We ran HSE06 on a (110)-oriented surface of rock-salt AlN (21.5 Å film) and found that its conduction band minimum below the vacuum level is 2.99 eV. In experiments on AlN (phase not stated), the electron affinity is 1.9 eV (clean surface, approximate).
We ran LDA on a free-standing 2D crystal of ordered WS0.5Se1.5 [P2/m] (2 layers) and found that its conduction band minimum below the vacuum level is 4.22 eV.
We ran r2SCAN on a (001)-oriented surface of zirconium sulfide (ZrS2) [P21/c] (9.3 Å film) and found that its conduction band minimum below the vacuum level is 4.22 eV.
When a (010)-oriented surface of Li4GeSiS6 [Cm] (5.9 Å film) is calculated with PBEsol, the conduction band minimum below the vacuum level is 3.38 eV.
When a (100)-oriented surface of tetragonal ZrO2 (10.8 Å film) is calculated with LAK, the conduction band minimum below the vacuum level is 2.11 eV. In experiments on ZrO2 (phase not stated), the electron affinity is 2.07 eV.
We ran HSE06@PBE on a free-standing 2D crystal of α-SnSe [Pnma] (1 layer) and found that its conduction band minimum below the vacuum level is 3.24 eV. In the lab, SnSe (orthorhombic (GeS-type, Pnma)) shows an electron affinity of 4.03 eV ((100) face, photoemission plus optical absorption).
When a free-standing 2D crystal of aluminum chloride (AlCl3) (under +1% of biaxial strain in its plane) is calculated with HSE06@PBE, the conduction band minimum below the vacuum level is 1.82 eV.
When the (110) surface of Li2SiO3 [Cmc21] (9.2 Å film) is calculated with r2SCAN, the conduction band minimum below the vacuum level is 2.08 eV.
We ran PBEsol on a (001)-oriented surface of rutile (TiO2) (5.9 Å film) and found that its conduction band minimum below the vacuum level is 4.13 eV. Measurements on TiO2 (rutile, P42/mnm) find an electron affinity of 4 eV (single crystal, derived from Au barrier height, assuming effective mass 9 m0, Au Schottky barrier).
When a (11-20)-oriented surface of B3PAsSb [P3m1] (3.4 Å film) is calculated with LDA, the conduction band minimum below the vacuum level is 4.38 eV.
We ran LDA on a sheet of MgSn2GeO4 (remark: doubtful) and found that its conduction band minimum below the vacuum level is 3.11 eV.
We ran LDA on a (100)-oriented surface of Na2KAsO4 [I-42m] (14.3 Å film) and found that its conduction band minimum below the vacuum level is 3.14 eV.